{"formula": "Na2NiO2", "sg": "R-3m", "xc": "PBEsol", "density ρ [g cm⁻³]": 3.342, "mean NN distance [Å]": 2.115, "lattice parameter a [Å]": 3.065, "average distance from the Na site to its 12 nearest neighbors [Å]": 2.836}
{"formula": "BaSiP2O8", "sg": "C2/m", "case": "at a pressure of 6 GPa", "xc": "BEEF-vdW", "calculated smallest direct gap [eV]": 5.945}
{"formula": "ordered Mg0.5Zn0.5O", "sg": "P-6m2", "case": "+3% biaxial strain in (10-10), no Poisson relaxation", "xc": "DD-RSH-CAM", "calculated band-gap energy [eV]": 4.28, "experimental value": "Mg0.5Zn0.5O (alloy, P63mc): band gap = 4.5 eV (film)"}
{"formula": "2H-YCuO2", "case": "at a pressure of 5 GPa", "xc": "SCAN+rVV10", "average volume per atom [A^3/atom]": 14.6}
{"formula": "Mo2SSe2Te", "sg": "Pm", "case": "+2% biaxial strain in the (001) plane", "xc": "r2SCAN+D3(BJ)", "calculated smallest direct gap [eV]": 1.194}
{"formula": "NbMo3CN", "sg": "Imm2", "xc": "SevenNet-0 (machine-learned potential)", "E_form [eV/atom]": -0.44}
{"formula": "CaWO4", "sg": "I41/a", "case": "-1.5% uniaxial strain along [001]", "xc": "HSE06+BSE", "exciton binding energy (lowest direct state) [eV]": 1.466, "energy of the lowest optically active exciton [eV]": 4.652, "refractive index at 589 nm including excitonic effects": 2.023, "experimental value": "unstrained CaWO4 (tetragonal, I41/a): refractive index = 1.9263 (at 589 nm, 302 K)"}
{"formula": "Sr2YInAg2Se6", "sg": "Cm", "xc": "PBEsol", "orientationally averaged effective hole mass (harmonic average) [m0]": 0.226, "Hill-averaged shear modulus GH [GPa]": 22.62, "E_VRH [GPa]": 59.77, "Poisson's ratio (Hill)": 0.321, "aggregate compressional wave velocity VP [km/s]": 3.796}
{"formula": "Fe3Co4Ga", "sg": "P4/mmm", "xc": "SevenNet-0 (machine-learned potential)", "remark": "without LO-TO splitting", "top zone-centre optical mode [cm⁻¹]": 247}
{"formula": "GaB3N3P", "sg": "R3m", "xc": "PBEsol", "Hill-averaged shear modulus GH [GPa]": 138.8, "E_VRH [GPa]": 345.6, "elastic tensor component C11 [GPa]": 383.2, "elastic tensor component C12 [GPa]": 140.0, "elastic tensor component C13 [GPa]": 96.82, "elastic tensor component C33 [GPa]": 628.8}
{"formula": "ScZrCoZn", "sg": "P4mm", "xc": "HSE06", "total magnetic moment per atom [μB/atom]": 0.23}
{"formula": "InAsS", "sg": "P21/m", "xc": "vdW-DF2", "remark": "doubtful: it relaxed to a cell whose proportions differ from the given one's by over 8%", "average volume per atom [A^3/atom]": 27.2}
{"formula": "ordered CsSbS0.5TeSe0.5", "sg": "P1", "xc": "HSE06", "E_form [eV/atom]": -0.68}
{"formula": "PbZnTe2", "sg": "P-4m2", "case": "in the unit cell of HgZnTe2", "xc": "HSE06", "lowest optical-branch frequency at the BZ center (negative for an imaginary mode) [cm⁻¹]": -49.01}
{"formula": "LuSeCl", "sg": "F-43m", "xc": "rSCAN", "orientationally averaged effective hole mass (harmonic average) [m0]": 0.621}
{"formula": "TaNbW8Mo2", "sg": "Cm", "xc": "PET-OMAD-S (machine-learned potential)", "bulk modulus [GPa]": 267}
{"formula": "CaInLaGa", "sg": "F-43m", "xc": "PBEsol+D3", "average volume per atom [A^3/atom]": 26.1}
{"formula": "K2SrMgP2", "sg": "P-4m2", "xc": "PBEsol", "electron effective mass [m0]": 0.20}
{"formula": "PdS2F", "sg": "C2221", "xc": "SevenNet-0 (machine-learned potential)", "E_form [eV/atom]": -0.51}
{"formula": "M'-YTaO4", "sg": "P2/c", "case": "-1.5% biaxial strain in the (010) plane, other dimensions held", "xc": "HSE06", "calculated smallest direct gap [eV]": 6.134, "experimental value": "unstrained YTaO4 (C2/c): band gap = 5.0 eV (transmittance)"}
{"formula": "ordered Zr0.5Ti0.5NiGe2", "sg": "P4mm", "xc": "r2SCAN", "lattice parameter a [Å]": 3.747, "c [Å]": 8.733, "density ρ [g cm⁻³]": 7.410, "mean NN distance [Å]": 2.537, "shortest Ti–neighbor distance in the first coordination shell [Å]": 2.740, "largest Ti–ligand distance in the first coordination shell [Å]": 2.844}
{"formula": "In4AlGaN6", "sg": "Pm", "xc": "PBEsol", "average volume per atom [A^3/atom]": 13.8}
{"formula": "ordered Cd0.5Zn0.5Te", "sg": "Pmm2", "case": "(001) in-plane biaxial strain of +2%", "xc": "GW (G₀W₀@r2SCAN)", "calculated band-gap energy [eV]": 1.80}
{"formula": "Sn4Se5", "sg": "I4/m", "case": "in the unit cell of Sn4S5", "xc": "HSE06", "electronic density of states near the Fermi level (within about 0.2 eV) [states/eV per atom]": 0.332}